First-principles data

Compound	Symmetry	Case	Theory	Remark	Result	measured
Cd6SeS2Te3	P31m, trigonal	-	SevenNet-0 (machine-learned potential)	-	enthalpy of formation -0.5 eV per atom	-
ReMoS4	P-6m2, hexagonal	at 2 GPa	LDA	-	computed bandgap energy 0.0 eV	-
AuAlTi2O6	Pmm2	at 5 GPa	LDA+U	doubtful	harmonic mean of the directional hole effective masses 2.897 m0	-
SrLi4Se2I2	P4/mmm, tetragonal	strained +4.5% in shear between [001] and [100]	PBEsol	-	mean nearest-neighbour (NN) spacing 2.675 Å; minimum distance from Se to its nearest neighbors 2.472 Å; distance from selenium to the furthest atom in its first coordination sphere 2.477 Å	-
SnAu2Ag	Pmm2, orthorhombic	lattice parameters set to AgCu2Sn values	r2SCAN	-	D(E) averaged from about 0.2 eV below to about 0.2 eV above E_F 0.226 states/eV per atom	-
BN	Fmm2	+4.5% biaxial strain in the (010) plane	GFN1-xTB (tight binding)	without LO-TO splitting	maximum zone-center phonon frequency (no LO-TO splitting) 1008 cm⁻¹	unstrained BN (hexagonal, P63/mmc): highest zone-centre phonon = 1370 cm⁻¹ (Lorentz oscillator parameters from literature infrared data)
CdLiF3	Pm-3m, cubic	-	BLYP	-	K_0 51 GPa	-
CdSnO3	R32	-	PBE	-	computed minimum direct energy gap 0.643 eV	CdSnO3 (Pnma): optical gap = 3.0 eV (at an unstated temperature)
InCu2ScO4	C2/m, monoclinic	-	LDA	-	lattice parameter a 11.48 Å; cell parameter along the b axis 3.223 Å; unit-cell parameter c 5.609 Å; ρ 5.691 g/cm3; mean nearest-neighbour (NN) spacing 1.881 Å; ∠(a, c) of the conventional cell 99.48 deg	-
MoTaTi2Se8	Pmm2, orthorhombic	(010) in-plane biaxial strain of +1.2%	rev-vdW-DF2	-	distance from selenium to the furthest atom in its first coordination sphere 2.611 Å; out-of-plane strain normal to (010) -0.649 %	-
CdCl2	R-3m, rhombohedral	(0001) in-plane biaxial strain of +1%	r2SCAN+D3(BJ)-ATM	-	low-frequency dielectric constant 6	-
MgCuClBr3	-	sheet	HSE03	-	highest spin moment of any atom 0.571 μB	-
BaSrTiRuO6	P4mm	-2.25% biaxial strain in the (110) plane	LAK	-	D(E) averaged from about 0.2 eV below to about 0.2 eV above E_F 0.136 states/eV per atom	-
CrLaKO4	I4mm, tetragonal	-	PBE	-	total magnetic moment per atom 0.3 Bohr magnetons per atom	-
YLa5O9	P3m1, trigonal	strained +6.75% in shear between [0001] and [1-100]	PBE0@PBE	-	computed minimum direct energy gap 6.539 eV	-
CdSbS2Br	C2/m	-1.5% uniaxial strain along [100]	PET-MAD-S 1.6 (machine-learned potential)	-	strain-induced change in total energy 0.748 meV per atom; uniaxial stress (+ tensile, − compressive) -0.631 GPa	-
ordered Sn0.125Si0.875	Amm2, orthorhombic	-	HSE06@PBE	-	computed minimum direct energy gap 0.840 eV	-
Sc2Ge2O5	P-3m1	-	r2SCAN	-	computed bandgap energy 1.1 eV	-
ordered In0.75Ga0.25Se	-	atomically thin sheet, +4% in-plane biaxial strain	PBEsol	doubtful	harmonic mean of the directional hole effective masses 2.148 m0	-
AgIn	P-6m2	-	PBE	-	enthalpy of formation 0.0 eV per atom	-
NiFeP2Br2	Pm, monoclinic	-	PBEsol	-	computed bandgap energy 0.0 eV	-
ZnCo6GeC2	P4/mmm, tetragonal	(001) in-plane biaxial strain of +0.8%	LDA	-	lattice parameter a 3.678 Å; unit-cell parameter c 7.283 Å; ρ 8.692 g/cm3; mean nearest-neighbour (NN) spacing 1.972 Å; minimum distance from C to its nearest neighbors 1.792 Å; distance from carbon to the furthest atom in its first coordination sphere 1.850 Å	-
Mo2WZrN4	P2/m, monoclinic	+3% strain applied along the [010] axis	RPBE	-	D(E) averaged from about 0.2 eV below to about 0.2 eV above E_F 0.462 states/eV per atom	-
ZrAu2	I4/mmm	-	PBEsol	-	D(E) averaged from about 0.2 eV below to about 0.2 eV above E_F 0.543 states/eV per atom; mean Fermi velocity ⟨v_F⟩ 2.484 10⁵ m/s	-